Bi-II / GGA-PBE / volume 34 Å³/atom; vs measured: Bi (R-3m): volume = 35.39 Å³/atom (diffraction)
Al$_2$I$_2$P$_2$Zn (R3m), pressure: 1 GPa / DFT-LDA / volume 25 Å³/atom
ordered NiGe$_{0.5}$Si$_{0.5}$ (Pmm2) / PET-OMat-S (machine-learned potential) / volume 12 Å³/atom
ordered GaTe$_{0.25}$Se$_{0.5}$S$_{0.25}$ (P3m1), +0.5% strain applied along the [11-20] axis / SevenNet-l3i5+D3(BJ) (machine-learned potential) / volume 25 Å³/atom